Computed values

## Al2NP [Ima2]
r2SCAN+D3(BJ) results
atomic volume: 14.8 Å3/atom

## VFeCoGe (vanadium iron cobalt germanide) [F-43m, #216], -1.5% uniaxial strain along [111]
PBE results
magnetic moment per atom: 0.49 Bohr magnetons per atom
measured: unstrained VFeCoGe (alloy, Im-3m): saturation moment per atom = 0.4481 μB (100 K, magnetization isotherm to 3 T)

## alpha-LiSiNO, -1.2% uniaxial strain along [010]
PET-OMAD-S (machine-learned potential) results
atomic volume: 9.7 Å3/atom

## In2Sb2PAs3 [Pmm2, #25], +1.12% shear strain between [010] and [001]
r²SCAN results
remark: doubtful
electronic density of states near the Fermi level (within about 0.2 eV): 0.233 states/eV per atom